Calculated properties

normal spinel CuGa2O4; PBEsol; a-axis lattice constant: 8.327 Å; density ρ: 6.142 g/cm^3; average nearest-neighbor distance: 1.972 Å; vs observed: a = 8.304 Å (spinel), density = 6.17 g/cm³ (spinel, X-ray density)
monoclinic Ge3Si3N8 (C2), (100) biaxial strain, ε = +4.5%; PBEsol; average volume per atom: 10.8 Å^3/atom
Ag2CuAl (P3m1); RPBE; average volume per atom: 16.4 Å^3/atom
monoclinic WMo3S6Se2 (Pm), uniaxially strained by +1% along [010]; r2SCAN+D3(BJ); average volume per atom: 18.7 Å^3/atom
cubic LiBaLaTeO6 (F-43m), under 4 GPa pressure; r2SCAN; average volume per atom: 12.4 Å^3/atom
Nd2NiO4 (I4/mmm), +1% biaxial strain in the (110) plane; PBEsol; εzz (z normal to the (110) plane): -0.589 %
orthorhombic Ba2TiSnO6 (Pmm2), under 12 GPa pressure; PBE; electron effective mass m*: 1.07 mₑ
rhombohedral Co2PtCu4 (R3m); MACE-MPA-0 (machine-learned potential); average volume per atom: 12.5 Å^3/atom
GeSc2S2Te2 (I-4m2); MACE-MPA-0 (machine-learned potential); average volume per atom: 25.1 Å^3/atom
K6ZnTe4 (P63mc), -2% biaxial strain in the (0001) plane; PBE; average volume per atom: 39.5 Å^3/atom
HfS2, 2D form; r2SCAN; E_vac − E_VBM: 6.73 eV
cubic SnO (Fm-3m); rev-vdW-DF2; density ρ: 6.787 g/cm^3; average nearest-neighbor distance: 2.545 Å; a-axis lattice constant: 5.089 Å; minimum distance from Sn to any other atom: 2.545 Å; vs observed: SnO (tetragonal, P4/nmm): density = 6.446 g/cm³
cubic NaTaO3, under 4 GPa pressure; LDA (remark: doubtful); electron effective mass m*: 0.38 mₑ
orthorhombic ScTaO4 (Cmmm), using the YTaO4 cell parameters; r2SCAN0; calculated band-gap energy: 5.07 eV
orthorhombic CoTaSi2 (Pnma); PBE; a-axis lattice constant: 6.494 Å; b lattice parameter: 3.822 Å; c: 8.823 Å
tetragonal Ba2HfZrO6 (P4/mmm), (110) biaxial strain, ε = -1.6%; PBEsol (remark: doubtful); hole effective mass mh* harmonically averaged over directions: 1.240 mₑ
orthorhombic La2CdPb (Amm2); WC (remark: doubtful: the average over energy may be far from the value at the Fermi level itself, and can even change the other way); density of states within about 0.2 eV of the Fermi energy: 1.382 states/eV per atom
trigonal Ge3Si (P3m1), +6.75% [0001]/[11-20] shear strain; PET-OMat-S (machine-learned potential); softest optical mode frequency at q = 0 (negative if unstable): 63.49 1/cm
TaNb2C3 (P-6m2); PBE; density of states within about 0.2 eV of the Fermi energy: 0.838 states/eV per atom; modulus of rigidity (Hill average): 112.1 GPa; E_Hill: 296.3 GPa; elastic stiffness coefficient c11: 475.4 GPa; elastic stiffness coefficient c12: 168.6 GPa; elastic stiffness coefficient c13: 131.3 GPa
zinc-blende ZnS, +4.5% [110]/[001] shear strain; PBE (remark: without LO-TO splitting); maximum zone-center phonon frequency (no LO-TO splitting): 270 1/cm; vs observed: unstrained ZnS (F-43m): highest zone-centre phonon = 276.9 cm⁻¹ (inelastic neutron scattering at room temperature)
B2 FeSi; PBEsol (remark: doubtful); density of states within about 0.2 eV of the Fermi energy: 0.213 states/eV per atom; Fermi velocity averaged over the Fermi surface: 2.307 10⁵ m/s; total energy with respect to the P213 structure: 15.34 meV/atom
cubic quadruple perovskite Mn7PbO12; PBE+U; formation enthalpy: -1.92 eV atom⁻¹
triclinic LiCuMn2O4 (P-1), (001) biaxial strain, ε = -2.4%; PBE; maximum site-projected spin moment: 3.630 μ_B; ΔE vs. the undeformed cell: 9.333 meV/atom; mean biaxial stress (tension positive): -5.028 GPa
orthorhombic NdOCl (Cmme), using the NdOBr cell parameters; HSE06; maximum site-projected spin moment: 2.830 μ_B